[DFT-r2SCAN] Li₇Sb (space group P-6m2, No. 187): density = 1.854 g/cm³, mean distance to the nearest neighbour = 2.928 Å, lattice constant a = 6.090 Å, lattice constant c = 4.749 Å, mean distance from the Li site to its 12 nearest neighbours = 3.005 Å
[r2SCAN+D3(BJ)-ATM] Sr₄Zn₂SbAsBi₂ (space group Cm, No. 8): volume = 31.9 Å³ per atom
[DFT (LDA)] CaLa2Zn (space group P4/mmm) (remark: doubtful): mean Fermi velocity = 2.480 10⁵ m/s
[DFT-r2SCAN] VNb (space group Cmmm), on the lattice of TaNb: density of states within about 0.2 eV of the Fermi level = 1.975 states/eV per atom, mean Fermi velocity = 3.511 10⁵ m/s
[PBEsol+DMFT] CrFeCoSi (space group F-43m, No. 216): largest lasting moment of a d shell in the paramagnet = 1.959 μB, largest instantaneous moment of a d shell = 2.634 μB
[r2SCAN+rVV10] CoAu2AgIn (space group P3m1): magnetic moment = 0.39 μB per atom
[DFT-PBEsol] Cu₂CdZrS₂Se₂ (space group Fmm2, No. 42): electron effective mass = 0.73 electron masses
[DFT-r2SCAN] Ta₂NiIrPt₂Zn₂ (space group C222, No. 21), -0.8% (001) biaxial strain: longest distance from Pt to its first shell of neighbours = 2.836 Å, strain normal to the (001) plane = 0.771 %
[DFT-PBEsol] KNaCdSiS₂Se₂ (space group P1, No. 1) (remark: without LO-TO splitting): highest zone-center phonon = 525 cm⁻¹
[DFT-PBEsol] Ag2CuSiS4 (space group I-4): density of states within about 0.2 eV of the Fermi level = 0.747 states/eV per atom, shear modulus (Hill average) = 18.45 GPa, Young's modulus (Hill average) = 51.35 GPa, elastic constant C11 = 95.79 GPa, elastic constant C12 = 78.45 GPa, elastic constant C13 = 68.37 GPa
[PBEsol+DMFT] Sr2Li2CoO2S2 (space group I4/mmm), +1.5% uniaxial strain along [001], other dimensions held: computed band gap = 1.91 eV
[DFT-PBEsol] FeAs2 (space group Pnnm), at 4 GPa: elastic Debye temperature = 548.3 K; vs measured: FeAs2 (Pnnm) at ambient pressure: Debye temperature = 510 K (single crystal, calorimetric, specific heat)